rock salt cesium bromide (Fm-3m)
functional: PBEsol+D3(BJ)
theoretical band gap: 4.6 eV
lab value: CsBr (Pm-3m): band gap 7.3 eV

CdCu3O4 (Pm), +1.2% biaxial strain in the (001) plane
functional: DFT-PBEsol
volume: 12 Å³ per atom

Ge2ZrHfO6 (P4/mmm)
functional: SevenNet-l3i5 (machine-learned potential)
bulk modulus: 161 GPa

TaNbAsSb (Imm2), at 7.5 GPa
functional: SevenNet-0 (machine-learned potential)
remark: doubtful: it relaxed to a cell whose proportions differ from the given one's by over 8%
volume: 19 Å³ per atom

lithium aluminum oxide (P3m1)
functional: MACE-MPA-0 (machine-learned potential)
volume: 10 Å³ per atom
lab value: LiAlO2 (P41212): volume 10.52 Å³/atom (diffraction)

In2Al3P3As2 (R3m), (0001) biaxial strain, ε = +0.8%
functional: GFN1-xTB (tight binding)
volume: 24 Å³ per atom

TiGe (F-43m)
functional: DFT-r2SCAN
theoretical band gap: 0.4 eV

cesium lead iodide dibromide (P4/mmm)
functional: DFT-PBE
theoretical smallest direct gap: 1.552 eV

CuCo2O4 (R3m)
functional: MACE-MPA-0 (machine-learned potential)
volume: 10 Å³ per atom

VNb2O7 (Cm)
functional: PBE+U
lattice constant a: 20.80 Å
lattice constant b: 3.853 Å
lattice constant c: 12.09 Å
β of the conventional cell: 120.8 °

InGaSeTe (P-3m1), (0001) biaxial strain, ε = +2%
functional: PBE+D3(BJ)
volume: 30 Å³ per atom

Mg3FeTe4 (P-4m2), (110) biaxial strain, ε = +1.2%
functional: DFT (LDA)
remark: doubtful
density of states within about 0.4 eV of the Fermi level: 0.414 states/eV per atom

MoSSe (P63mc)
functional: PBE+D3(BJ)
shear modulus (Hill average): 44.30 GPa
Young's modulus (Hill average): 106.6 GPa
elastic constant C11: 208.3 GPa
elastic constant C12: 47.32 GPa
elastic constant C13: 12.53 GPa

Ge3Si5C4 (Pm), at 10 GPa
functional: MACE-MPA-0 (machine-learned potential)
remark: doubtful: it relaxed to a cell whose proportions differ from the given one's by over 8%
volume: 13 Å³ per atom

α-quartz silicon dioxide, uniaxial [0001] strain of +2%, laterally clamped
functional: PBE0@PBE
theoretical smallest direct gap: 8.678 eV
lab value: unstrained SiO2 (P42/mnm): optical gap 8.75 eV (single crystal, 290 K, optical absorption threshold)

Sc2InAlN4 (Pmmm)
functional: AM05
hole mass (harmonic mean over directions): 0.335 m_e

AuLi (P63/mmc), same cell size and shape as AuSn
functional: DFT-PBEsol
remark: without LO-TO splitting
top optical phonon: 259 cm⁻¹

Mn2OSe (P-4m2), -1% biaxial strain in the (001) plane
functional: DFT-PBEsol
lattice constant a: 3.614 Å
lattice constant c: 4.778 Å
density: 5.450 g/cm³
mean distance to the nearest neighbour: 2.073 Å
shortest distance from Se to its first shell of neighbours: 2.468 Å
longest distance from Se to its first shell of neighbours: 2.468 Å

Mo4Se5Te3 (P3m1), +2.4% biaxial strain in the (0001) plane
functional: PET-OMat-S+D3(BJ) (machine-learned potential)
volume: 22 Å³ per atom

ScInO3 (R3c), same cell size and shape as InGaO3
functional: DFT-PBE
mean electron mass: 0.41 electron masses

CoBi2GeO6 (R3), (0001) biaxial strain, ε = -2.25%
functional: DFT (LDA)
density of states within about 0.2 eV of the Fermi level: 0.634 states/eV per atom
spin polarisation near the Fermi level: -98.16 %
largest spin moment on one atom: 2.469 μB
energy relative to the unstrained cell: 12.00 meV/atom
mean in-plane stress, positive in tension: -7.104 GPa

NaLiTa2O6 (R32)
functional: HSE06@PBE
theoretical band gap: 4.9 eV

LuScTa2O8 (P2)
functional: MACE-MPA-0 (machine-learned potential)
lowest optical phonon at the zone centre (negative if imaginary): 94.53 cm⁻¹

monoclinic GaAlO3, (010) biaxial strain, ε = +3.6%
functional: DFT-PBE
lattice constant a: 12.71 Å
lattice constant b: 2.974 Å
lattice constant c: 5.968 Å
density: 4.378 g/cm³
mean distance to the nearest neighbour: 1.843 Å
shortest distance from Al to its first shell of neighbours: 1.780 Å